Simulation summary

Compound, Space group, Case, lab value, Functional, Remark, Result
zinc antimonate(100) surface, P4_2/mnm, 7.0-Å-thick slab, -, PBEsol, -, mean distance to the nearest neighbour 1.962 Å; distance between the film's outermost nuclei 6.915 Å; shortest distance between two atoms 1.894 Å
dialuminum triselenide(010) surface, Cc, 10.0-Å-thick slab, -, r²SCAN, -, electron affinity 3.92 eV
Cd2SSe, P3m1, "neutral V(Cd) (next to 3 S and 1 Se), 36-atom supercell, elemental reference states", -, PET-OMat-S (machine-learned potential), -, formation energy 3.29 eV
HfSeTe, P3m1, -, -, vdW-DF-cx, doubtful: it includes the strain energy of another functional's geometry, formation energy -1.07 eV/atom
HfTiNbN3(110) surface, I4mm, 4.4-Å-thick slab, -, PBEsol, -, calculated band gap 0.00 eV
zinc-blende gallium(III) antimonide(110) surface, -, 6.5-Å-thick slab, -, PET-MAD-S 1.6 (machine-learned potential), -, surface energy 0.59 J/m2
MgZnSe2(11-20) surface, P3m1, 6.2-Å-thick slab, -, PBE, -, electron affinity 3.51 eV
MnP-type nickel monosilicide(100) surface, -, 10.2-Å-thick slab, -, LDA (VWN), -, density of states within about 0.2 eV of the Fermi level 0.433 states/eV per atom
NiHgAl4(11-20) surface, R-3m, 8.3-Å-thick slab, -, PBEsol, -, surface energy 1.29 J/m2
body-centered cubic columbium(001) surface, -, 11.4-Å-thick slab, "work function 4.02 eV (bcc, single crystal, (001) face)", r2SCAN+SOC, -, work function 3.48 eV
GaAl3PSb2As, Pm, -, -, PBEsol+D3, -, calculated band gap 0.76 eV
lautite (CuAsS), -, -, volume 19.37 Å³/atom (diffraction), PET-OMat-S (machine-learned potential), -, volume 19.7 Å³/atom
Ir2AlSi2, P-3m1, "Cu(Ir), dopant: Cu, 8.33%", -, PBEsol, -, density of states within about 0.4 eV of the Fermi level 0.178 states/eV per atom
ecandrewsite (zinc metatitanate), -, "(0001) surface plane, 4.7-Å-thick slab", -, PBE, -, mean distance to the nearest neighbour 1.900 Å; distance between the film's outermost nuclei 2.955 Å; shortest distance between two atoms 1.899 Å
B2NAs(010) surface, C2/m, 3.9-Å-thick slab, -, PBE, -, work function 4.77 eV
Li2TaNbO6, R3, "As(O) (site 1 of 2), 1 in every 24 substituted", -, PBE, -, calculated widest gap near the Fermi level 1.328 eV; calculated gap between filled and empty levels 0.612 eV
SnBiSbS4, R3m, "isolated sheet, layer count 1", -, r2SCAN+rVV10, doubtful, electron affinity 5.21 eV
Ta2Nb3TiC6, Pm, "Cl(C) (next to 1 Nb, 4 Ta and 1 Ti), dopant: Cl, 8.33%", -, r²SCAN, -, density of states within about 0.4 eV of the Fermi level 0.303 states/eV per atom
AlN, F-43m, "(110) surface, 9.3 Å film", -, MEAM (force field), -, surface energy 1.80 J/m2
MoReS2Te2, Imm2, "Sb(Re), 1 in every 4 substituted", -, r²SCAN, -, density of states within about 0.4 eV of the Fermi level 0.394 states/eV per atom
bcc indium metal(110) surface, -, 13.5-Å-thick slab, -, PBE, -, mean distance to the nearest neighbour 3.283 Å; distance between the film's outermost nuclei 10.74 Å; shortest distance between two atoms 3.281 Å
Co4Cu3Al7, P3m1, -, -, PBE, -, lattice constant a 2.749 Å; lattice constant c 28.25 Å
HgZnSeTe(11-20) surface, R3m, 6.5-Å-thick slab, -, LDA, -, electron affinity 4.65 eV
KSbSe2(001) surface, P2/c, 6.3-Å-thick slab, -, PBE, -, mean distance to the nearest neighbour 2.743 Å; distance between the film's outermost nuclei 3.481 Å; shortest distance between two atoms 2.499 Å
CsCl-type LiAg(110) surface, -, 13.4-Å-thick slab, -, PBE, -, mean distance to the nearest neighbour 2.724 Å; distance between the film's outermost nuclei 11.56 Å; shortest distance between two atoms 2.663 Å
SrCu2Ga, R-3m, "(11-20) surface, 8.4 Å film", -, r²SCAN, -, density of states within about 0.2 eV of the Fermi level 0.608 states/eV per atom
TaInSe2(11-20) surface, P-6m2, 8.5-Å-thick slab, -, PBEsol, -, mean distance to the nearest neighbour 2.628 Å; distance between the film's outermost nuclei 7.245 Å; shortest distance between two atoms 2.444 Å
CeRh2P2(100) surface, P4/nmm, 8.2-Å-thick slab, -, WC, -, density of states within about 0.2 eV of the Fermi level 1.138 states/eV per atom
ZrWGe2Si2(010) surface, Amm2, 4.8-Å-thick slab, -, r2SCAN+D3(BJ), -, work function 4.10 eV
BiSbSe3, R3m, "Pb(Sb), 1 in every 7 substituted", -, PET-OMat-S+D3(BJ) (machine-learned potential), -, substitution energy -0.41 eV
Te3Se5, Pm-3m, -, -, LDA, -, density of states within about 0.4 eV of the Fermi level 0.546 states/eV per atom
β-disilver telluride(001) surface, P2_1/c, 15.2-Å-thick slab, -, HSE06, -, calculated smallest direct gap 0.327 eV